According to r²SCAN, CuTlSe2 (I-42d) has an atomic volume of 25.7 Å3/atom. Experiment gives it a volume of 24.81 Å³/atom (diffraction).

According to PET-OMat-S (machine-learned potential), PdNiSi4 (R-3m) (remark: doubtful: it relaxed to a cell whose proportions differ from the given one's by over 8%) has a shear modulus (VRH average) of 32.08 GPa, a polycrystalline Young's modulus (Hill) of 89.05 GPa, an elastic modulus C11 of 184.7 GPa, an elastic modulus C12 of 113.5 GPa, an elastic modulus C13 of 104.1 GPa and an elastic modulus C33 of 178.2 GPa.

At the rSCAN level, RbNa2H3 (Immm) (ε_[001] = -0.75%, uniaxial) shows an energy difference ΔE with respect to the unstrained lattice of 0.167 meV/atom and a σ (uniaxial, tension positive) of -0.246 GPa.

At the PBEsol level, ScInN2 (R3m) (ε_[0001] = +1.5%, uniaxial) shows an atomic volume of 14.9 Å3/atom.

According to r²SCAN, CuPt4 (I4/m) (-1.6% (001) biaxial strain) (remark: without LO-TO splitting) has a highest optical phonon frequency at Γ of 189 cm^-1.

At the PET-OMat-S (machine-learned potential) level, MnFe2 (Cmcm) (-2.4% (100) biaxial strain) shows an energy difference ΔE with respect to the unstrained lattice of 19.53 meV/atom and an average in-plane normal stress (+ tensile, − compressive) of -13.54 GPa.

At the DD-RSH-CAM+SOC level, RbKAlF5 (Pmmm) (applied [010]–[100] shear of +3%) shows a theoretical band-gap energy of 13.47 eV.

At the AM05 level, SiCN2 (Pmn21) shows an electron effective mass of 0.62 mₑ.

According to BLYP, RbCsMgBr2Cl2 (I4mm) (remark: doubtful: it includes the strain energy of another functional's geometry) has a formation energy from the elements of -1.91 eV/atom.

According to LDA, HfNi (P4/nmm) (remark: doubtful: it includes the strain energy of another functional's geometry) has a formation energy from the elements of -0.29 eV/atom. Measurements on HfNi (Cmcm) find a formation enthalpy of -96.7 kJ/mol, or -0.501 eV per atom (by direct synthesis calorimetry).

According to MACE-MPA-0 (machine-learned potential), NbZrCGe (P-6m2) has an atomic volume of 15.4 Å3/atom.

At the HISS+SOC level, ZrZn2Ga (Fm-3m) shows a theoretical band-gap energy of 0.00 eV.